Within LDA, orthorhombic InTaO4 (Cmmm) (uniaxial strain ε = +1% along [100]) is found to have a mean atomic volume of 12.1 Å^3/atom. When unstrained InTaO4 (P2/c) is measured, the volume is 11.98 Å³/atom (diffraction).
tetragonal BaCaW2O8 (I-4m2) was studied in r²SCAN, where its mean atomic volume equals 17.3 Å^3/atom.